DFT results

formula  space group  case  functional  remark  result  observed
(10-10) trigonal CoAg surface  P-3m1  4.7 Å thick layer  r2SCAN meta-GGA  -  surface energy γ 1.16 J/m²  -
SrCa5Se6  C2/m  -  r2SCAN meta-GGA  -  cell length a 7.342 Å; cell parameter along the b axis 12.72 Å; lattice parameter c 7.341 Å  -
(11-20) rhombohedral HfZrAsP surface  R3m  7.3 Å thick layer  r2SCAN meta-GGA  -  WF 3.94 eV  -
(110) tetragonal Sc5RhPd4 surface  P4/mmm  9.2 Å thick layer  HSE06 hybrid DFT  doubtful: the average over energy may be far from the value at the Fermi level itself, and can even change the other way  electronic DOS in a window of about ±0.2 eV centered on the Fermi energy 0.432 states/eV per atom  -
rhombohedral lithium azide (LiN3)  R-3m  (11-20) surface plane, 6.5 Å thick layer  sX-LDA  -  theoretical min. direct gap 4.884 eV  -
B5P2As2Sb  R3m  Si substituting for As (site 2 of 2), 1 in 6  OFR2  -  substitution energy E_sub 0.59 eV  -
monoclinic InAl2N3  Cm  -  PET-OMAD-S (machine-learned potential)  -  mean atomic volume 12.1 A^3/atom  -
monoclinic Cs2TaBr2I4  C2/m  -  HSE06 hybrid DFT  -  electronic DOS in a window of about ±0.4 eV centered on the Fermi energy 0.343 states/eV per atom  -
trigonal In3Au3PdSn2  P3m1  substitutional Cd impurity at the Sn site (10-fold site), substitution level 1/8  HSE06 hybrid DFT  -  electronic DOS in a window of about ±0.4 eV centered on the Fermi energy 0.277 states/eV per atom  -
tetragonal LaPtBN  P4/nmm  -  HSEsol  -  electronic DOS in a window of about ±0.4 eV centered on the Fermi energy 0.222 states/eV per atom  -
trigonal Pt2NiTe6  P-31m  -  AM05  -  electronic DOS in a window of about ±0.4 eV centered on the Fermi energy 0.448 states/eV per atom  -
tetragonal Ga2SbBi  P-4m2  neutral Sb-on-Bi antisite defect, supercell size: 32 atoms  HSE06 hybrid DFT  -  theoretical energy gap between occupied and unoccupied states 0.000 eV  -
HfTi2VO8  -  (001)-oriented film, ~10 Å thick, indexed on the ordered crystal's axes, outermost O replaced by Se  DFT (PBEsol)  -  mean nearest-neighbor separation 1.977 Å; geometric thickness (center to center of the outermost atoms) 10.80 Å; substituent–host nearest-neighbor distance in the film 2.542 Å  -
monoclinic Mg3In2SnO8  Cm  neutral O vacancy (site 6 of 8), 28-atom supercell, elemental reference states  optB86b-vdW  doubtful: it includes the strain energy of another functional's geometry  E_form 3.81 eV  -
cubic nickel (Ni)  Fm-3m  substitutional Sn, substitution level 1/27  r2SCAN meta-GGA  doubtful  total spin moment per cell 17.91 μB  -
IrSnS4  P2/m  sheet, 1 layer  r2SCAN-L  doubtful: the cells may differ in a second way, such as a distortion that only some of them made, so their differences needn't come from the stated change  theoretical energy band gap 0.00 eV  -
tetragonal WO3  P4/ncc  Bi substituting for W, 1 in 8  DFT (PBEsol)  -  theoretical largest gap near EF 0.661 eV; theoretical energy gap between occupied and unoccupied states 0.000 eV  undoped WO3 (phase not stated): band gap 2.8 eV (indirect, approximate)
rhombohedral Mo2CrMn3  R-3m  substitutional W impurity at the Mo site, substitution level 1/8  PBEsol+DMFT  -  long-time d-shell moment in the paramagnet (maximum over sites) 0.776 μB; highest instantaneous on-site magnetic moment of the d electrons 2.190 μB  -
tetragonal NaMgAsO4  I-4  substitutional Mo impurity at the As site, substitution level 1/5  HSE06 hybrid DFT  -  theoretical largest gap near EF 3.840 eV; theoretical energy gap between occupied and unoccupied states 1.860 eV; total spin moment per cell 1 μB; largest atomic spin magnetic moment 0.790 μB  -
cubic tetracalcium trialuminate (Ca4Al6O13)  I-43m  substitutional Cu impurity at the Al site, substitution level 1/12  DD-RSH-CAM  -  theoretical largest gap near EF 6.327 eV; theoretical energy gap between occupied and unoccupied states 6.327 eV  -
tetragonal AuSn5Sb4  I4/mmm  -  HSE06 hybrid DFT  doubtful: it includes the strain energy of another functional's geometry  formation enthalpy 0.04 eV atom⁻¹  -
monoclinic Pd4Cu3InSn  Cm  -  r2SCAN meta-GGA  -  mean bond length at the Sn site for 12-fold coordination 2.781 Å; mean bond length at the In site for 12-fold coordination 2.779 Å  -
ZrNbCGe  P-3m1  neutral Ge-on-Nb antisite, 32-atom cell, from the pure elements  r2SCAN-L  doubtful: it includes the strain energy of another functional's geometry  E_form 4.48 eV  -
RuCo3  P-6m2  (11-20) surface, 6.4 Å film  r2SCAN meta-GGA  -  WF 4.49 eV  -
Ba2HgO2Br2  C2/m  S substituting for Br, 1 in 8  r2SCAN+rVV10  -  total spin moment per cell 1 μB; largest atomic spin magnetic moment 0.728 μB  -
tetragonal Rb2PdBr4Cl2  I4/mmm  -  HSE06 hybrid DFT  -  cell length a 7.388 Å; lattice parameter c 10.53 Å; density 3.860 g/cm³; mean nearest-neighbor separation 2.694 Å; minimum nearest-neighbour distance 2.319 Å  -
MgHf4N5  I4/m  (110) surface, 10.0 Å film  DFT (PBEsol)  -  WF 2.69 eV  -
(11-20) hexagonal BaCeN2 surface  P63/mmc  3.6 Å thick layer  HISS  -  ionization potential 2.37 eV  -
rock-salt magnesium oxide  -  -  r2SCAN-L  -  mean atomic volume 9.2 A^3/atom  volume 9.31 Å³/atom (296 K, diffraction)
monoclinic PtPdNi3  C2/m  -  DFT-LDA  -  electronic DOS in a window of about ±0.4 eV centered on the Fermi energy 1.604 states/eV per atom; electron spin polarization in an energy window around EF -48.77 %; largest atomic spin magnetic moment 0.728 μB  -
(11-20) rhombohedral Mg2Cd3S3Se2 surface  R3m  4.1 Å thick layer  HSE06 hybrid DFT  -  electron affinity 3.30 eV  -
Ba2Pd6AlSb  R-3m  (11-20) surface, 13.7 Å film  vdW-DF3-opt2  doubtful: the cells may differ in a second way, such as a distortion that only some of them made, so their differences needn't come from the stated change  electronic DOS in a window of about ±0.2 eV centered on the Fermi energy 0.481 states/eV per atom  -